rock-salt rubidium bromide | PBE0 (remark: of the electrons alone, at long wavelengths) | refractive index (RI): 1.54 | double refraction: 0.000; vs measured: refractive index = 1.525 (at 10000 nm)
hexagonal close-packed thulium | LAK | G_iso: 34.4 GPa | orientation-averaged Young's modulus: 83.4 GPa | Poisson's ratio of a randomly oriented polycrystal: 0.212 | elastic stiffness c11: 95.3 GPa | elastic stiffness c12: 34.0 GPa | elastic stiffness c13: 16.4 GPa; vs measured: shear modulus = 30.5 GPa (CRC handbook value), Young's modulus = 75.5 GPa (hcp), Poisson's ratio = 0.213 (298 K), C11 = 92.5 GPa (ultrasonic velocities at room temperature), C12 = 33.5 GPa (ultrasonic velocities at room temperature)
rock-salt thorium monocarbide [Fm-3m] | MS2 | volume per atom: 18.7 Å³/atom
L12 PtFe3 | PBEsol | E_form: -0.01 eV per atom
A15 trichromium silicide | r²SCAN+rVV10 | lattice constant a: 4.491 angstrom; vs measured: a = 4.558 Å (cubic)
2H-zinc sulphide | r²SCAN0 | G_iso: 35.7 GPa | orientation-averaged Young's modulus: 93.2 GPa | Poisson's ratio of a randomly oriented polycrystal: 0.307 | elastic stiffness c11: 131 GPa | elastic stiffness c12: 61.1 GPa | elastic stiffness c13: 47.3 GPa; vs measured: shear modulus = 33.3 GPa (single crystal), Young's modulus = 87.3 GPa (single crystal), Poisson's ratio = 0.31 (single crystal), C11 = 122 GPa (single crystal, ultrasonic), C12 = 59 GPa (single crystal, ultrasonic), C13 = 50.9 GPa
barium azide (Ba(N3)2) [P2_1/m] | r²SCAN (remark: of the electrons alone, at long wavelengths) | refractive index (RI): 1.71 | double refraction: 0.311
zinc-blende CuCl [F-43m] | HSE06 | high-frequency relative permittivity: 3.67; vs measured: electronic permittivity = 3.7